Formula, Space group, System, Theory, Remark, Result, lab value
gold scandium oxide AuScO3, No. 15, -, DFT-PBEsol, -, mass density 7.590 g/cm³; mean distance to the closest neighbouring atom 2.012 Å; unit-cell parameter a 3.896 Å; unit-cell parameter b 10.50 Å; lattice parameter c 6.464 Å; lattice parameter β (conventional cell) 106.4 degrees, -
δ′-Ti2N, -, "(001) plane strained biaxially by +1.5%, remaining dimensions unchanged", PET-MAD-S 1.6 (machine-learned potential), -, strain energy per atom 7.982 meV/atom; average in-plane stress (tensile positive) 6.544 GPa, -
cadmium bismuth chloride Cd2BiCl, No. 166, -, PET-OMAD-S (machine-learned potential), -, C11 34.92 GPa; C12 47.33 GPa; C13 30.11 GPa; C33 55.46 GPa; C44 0.93 GPa, -
yttrium niobium oxide YNbO4, No. 115, -, DFT-PBEsol, -, mean atomic volume 11.3 Å^3/atom, YNbO4 (C2/c): volume 12.36 Å³/atom (diffraction)
MoIr, R-3m, -, DFT-PBEsol, -, mean atomic volume 14.6 Å^3/atom, MoIr (Pmma): volume 14.64 Å³/atom (diffraction)
MgS, P63mc, "-2.25% biaxial strain in the (11-20) plane, other dimensions held", DFT (LDA), -, electron band mass 0.24 mₑ, -
Co4GeSi3, No. 146, -, DFT-PBEsol, -, mean atomic volume 11.0 Å^3/atom, -
cubic ZrO2, -, -, PBE0@PBE, -, computed band gap 6.11 eV, "band gap 5.8 eV (cubic fluorite, indirect)"
intermetallic Nb2WMo2, No. 139, uniaxial strain ∥ [100]: -4.5%, DFT-PBE, -, lattice parameter c 16.39 Å; mass density 11.43 g/cm³; mean distance to the closest neighbouring atom 2.751 Å; minimum first-shell coordination distance d_min of Nb 2.765 Å; distance from Nb to its farthest first-shell neighbor 3.382 Å; mean lateral strain ε_lat 1.245 %, -
BaYMn2O5, P4/mmm, +2.4% uniaxial strain along [001], LDA (VWN), not the ground state, mean density of states in a window of roughly ±0.2 eV centred on EF 0.347 states/eV per atom; spin polarisation of the electronic states near the Fermi level 3.78 %; maximum site-projected spin moment 3.291 μ_B, "unstrained BaYMn2O5 (P4/nmm): ordered moment 3.91 μB (for Mn, powder neutron diffraction)"
Ca6PAsCl6, No. 123, -, DFT-PBE, -, mean atomic volume 27.1 Å^3/atom, -
AlBNP, No. 187, -, PBE+D3(BJ), -, formation energy per atom -0.42 eV atom⁻¹, -
wurtzite AlN, P63mc, -, RPBE+D4, without LO-TO splitting, top zone-centre optical mode 735 cm⁻¹, "AlN (F-43m): highest zone-centre phonon 646 cm⁻¹ (film, infrared spectroscopic ellipsometry)"
LaScB2O6, R-3, -, MACE-MPA-0 (machine-learned potential), without LO-TO splitting, top zone-centre optical mode 1180 cm⁻¹, -
nickel cobalt oxide NiCoO2, No. 166, constrained to the PtCoO2 lattice, DFT-PBEsol, -, net magnetic moment μ 0.17 μ_B/atom, -
B2NAs, No. 156, constrained to the B2NP lattice, PET-OMat-S (machine-learned potential), -, Hill shear modulus 127.0 GPa; E_VRH 328.5 GPa; C11 368.2 GPa; C12 165.1 GPa; C13 173.6 GPa; C33 719.8 GPa, -
aluminum tantalum oxide AlTaO4, No. 115, -, DFT (r2SCAN), -, computed band gap 3.61 eV, -
Zn4ZrSb2As2, No. 123, -1.5% biaxial strain parallel to (001), DFT-PBE, -, mean density of states in a window of roughly ±0.2 eV centred on EF 0.316 states/eV per atom; average in-plane stress (tensile positive) -1.778 GPa, -
MgSiPAs, No. 160, +1.5% biaxial strain parallel to (0001), LAK, -, mean atomic volume 23.4 Å^3/atom, -
AgCuCl2, P3m1, +2.4% biaxial strain in the (0001) plane, DFT-PBE, -, mean atomic volume 23.9 Å^3/atom, -
tungsten oxide WO2, -, free-standing 2D crystal, HSE06@PBE, -, valence band maximum below the vacuum level 6.74 eV, -
Hg2SSe, No. 9, -, PET-OMat-S+D3(BJ) (machine-learned potential), -, "speed of sound (shear waves, polycrystal) 1.296 km/s; Debye temperature ΘD from the average sound velocity 143.9 K", -
zinc tin oxide ZnSnO3, No. 155, -, PBE+D3, doubtful: it includes the strain energy of another functional's geometry, formation energy per atom -1.46 eV atom⁻¹, -
rock salt YP, No. 225, -, DFT-PBE, without LO-TO splitting, top zone-centre optical mode 239 cm⁻¹, -